DFT results

Crystal, Space group, System, Method, Remark, Result, expt.
bismuth scandium telluride BiSc₄Te₃, No. 139, -, GGA-PBEsol, -, total magnetic moment per atom 0.00 μB/atom, -
V₂Ru₃Be intermetallic, No. 164, (213̄2) slab, r²SCAN, -, surface energy γ 3.24 J m⁻², -
Lu₆TaBi₂ intermetallic, No. 189, -, r²SCAN, -, minimum site-exchange energy of two unlike atoms 1.58 eV, -
pyrite-type MgF₂, -, -, HSE, -, theoretical Eg^dir 9.47 eV, MgF2 (P42/mnm): band gap = 12.0 eV
MoTeSe, P-3m1, -, r2SCAN+rVV10, -, cell volume per atom 23.1 Å3/atom, -
HfSiO₄, No. 141, -, r²SCAN, -, elongation of the crystal's equilibrium form 1.447; flatness of the Wulff construction 1; area fraction of the dominant facet family in the Wulff shape 54 %; Wulff-shape surface energy Σγ_hkl A_hkl/ΣA_hkl 1.42 J m⁻²; formation energy of a 5 nm nanoparticle -3.341 eV atom⁻¹; sphericity Ψ of the equilibrium particle shape 0.89, -
yttrium antimonide Y₅Sb₃, No. 193, treated as non-magnetic, r2SCAN+rVV10, -, formation energy -1.11 eV atom⁻¹, "Y5Sb3 (P63/mcm): formation enthalpy = -888.4 kJ/mol, or -1.151 eV/atom (powder, high-temperature direct synthesis calorimetry)"
AgAsSe, No. 62, -, HSE06 with spin-orbit coupling, -, Eg(HSE06) − Eg(HSE06+SOC) 0.05 eV, -
potassium lanthanum chromium oxide KLaCr₂O₈, No. 14, -, r2SCAN+U, -, theoretical bandgap 2.94 eV, -
TiMo7, P4/mmm, (111) surface, r²SCAN, -, surface energy γ 3.26 J m⁻², -
ordered Mg₀.₂Hg₀.₈Te, No. 119, (001) slab, "HSE06, as a correction to r2SCAN+rVV10", -, HSE06 E_vac − E_VBM at the most stable surface 5.07 eV; HSE06 electron affinity 4.48 eV, -
cobalt gallium tin fluoride CoGa₈Sn₇F₄₀, No. 5, -, r²SCAN, -, cell volume per atom 14.2 Å3/atom, -
FeCd₃₁O₁₆Te₁₆, No. 5, -, r²SCAN, the magnetic order is undecided, total magnetic moment per atom 0.06 μB/atom, -
Zr₄CN, No. 109, (100) slab, r²SCAN, -, work function φ 3.30 eV, -
NdNiAl₄ intermetallic, No. 63, (010) slab, r²SCAN, "on (010), with the saddle 0.60 eV below the gas", r2SCAN activation energy for H₂S dissociation from the gas phase 0.00 eV, -
Tl-2201 (CuBa₂Tl₂O₆), No. 139, -, r²SCAN, -, compression modulus 82 GPa, -